First-principles data

formula	symmetry	system	functional	result	experiment
tetragonal CuAg2AsS4	I-42m	-	HSE06	ΔEf -0.2 eV/atom	-
orthorhombic NiV3B5	Cmcm	-	r2SCAN	ρ(300 K) 27 micro-ohm cm	-
Ca2ThGeMo2O12	I41/a	-	HSE06	ΔEf -2.6 eV/atom	-
tetragonal Al20Si4P15	I-4m2	-	r2SCAN	calculated density 2.29 g/cm3; decomposition energy (negative if stable) 62 meV/atom; crystal binding energy relative to isolated atoms 4.13 eV/atom; DOS(EF) 0.07 per eV per atom	-
Sc2Mg12N3	P3m1	-	r2SCAN	volume 19 Å³/atom	-
orthorhombic Zr6GaN4	Cmcm	-	r2SCAN	r2SCAN plasma frequency 3.57 eV; ρ(300 K) for 8 nm × 8 nm wire from r2SCAN 49.7 micro-ohm cm; electrical resistivity due to phonon scattering at 77 K, calculated with Ziman's formula and the r2SCAN functional 6.47 micro-ohm cm; Drude mean free time of electrons at 300 K from the r2SCAN functional 6.4 fs; phonon-limited (1/ρ)(dρ/dT) at T = 300 K from r2SCAN 0.412 % per K; electrical resistivity anisotropy ratio (max/min) 2.83	-
diamond cubic Si	-	-	PBEsol, with the gap widened to HSE06's	high-frequency dielectric constant with the band gap corrected to the HSE06 value 11.6; static dielectric constant ε0 with a scissor correction to the HSE06 gap 11.6	-
orthorhombic Hf3O3N2	Cmcm	wavelength: 248, thickness: 2000, diameter: 50, bias: 3, gap: HSE06, bands: semilocal	a photodiode's simulation (drift-diffusion, with HSE06's gap and AMSET on r2SCAN's bands)	bandwidth (BW) as a photodiode 2.86 GHz; QE at 248 nm 100 %; bandwidth × quantum efficiency 2.86 GHz; J_sat 321.3 A/cm²	-
rhombohedral InPt3Ca2	R-3m	(10-11) facet	PBEsol	surface energy 1.2 J/m²	-
monoclinic Sc7O2N5	C2/m	-	r2SCAN	calculated density 4.40 g/cm3; decomposition energy (negative if stable) 0 meV/atom; crystal binding energy relative to isolated atoms 6.68 eV/atom; DOS(EF) 0.18 per eV per atom	-
MgCd5As4	Pmmn	-	Boltzmann equation in r2SCAN+rVV10	wave-like tunneling fraction of the lattice thermal conductivity at 300 K from r2SCAN with van der Waals corrections 42 %; mean relative phonon linewidth at 300 K (dispersion-corrected r2SCAN) 6.4 %	-
tetragonal Zn3Se2Cl2	P-4m2	-	HSE06	calculated min. direct gap 3.20 eV; calculated density 3.86 g/cm3; decomposition energy (negative if stable) 20 meV/atom	-
monoclinic WZrLi2N4	Pc	-	r2SCAN	hydrostatic piezoelectric charge coefficient 9.9 pC/N; max. piezoelectric shear coefficient d_shear 34.9 pC/N; maximum thickness-shear electromechanical coupling coefficient k² 20.9 %	-
β-FeB4O7	-	-	Boltzmann equation in r2SCAN+U	coherence fraction κC/κL at 300 K (r2SCAN+U, BTE) 5.64 %; r2SCAN+U BTE mode-averaged phonon linewidth normalized by frequency at 300 K 1.10 %	-
ScPo	Fm-3m	-	r2SCAN	volume 28 Å³/atom	ScPo (P63/mmc): volume = 26.50 Å³/atom (diffraction)
Ir2Si	Fm-3m	spin-orbit: if heavy	Ziman's formula (on r2SCAN's electron-phonon coupling, with PBEsol's spin-orbit correction)	r2SCAN phonon-limited temperature coefficient of resistivity α at 300 K with any correction for spin-orbit coupling 0.361 % per K	-